Computed values

We ran r2SCANh on Zn$_{16}$Nb$_{7}$PN$_{24}$ (Pm) and found that its calculated band gap is 3.08 eV.

When RbCaVO$_{4}$ (P2$_{1}$/m) is calculated with HSE06, the calculated band gap is 5.68 eV.

We ran r²SCAN on V$_{6}$CrSi(321) (Pm$\bar{3}$) and found that its electron work function is 3.94 eV.

In experiments on BiB3O6 (C2), the band gap is 4.55 eV (single crystal). We ran HSE06 on BiB3O6 (C2) and found that its calculated smallest direct gap is 5.84 eV and its calculated SOC-corrected band gap is 4.79 eV.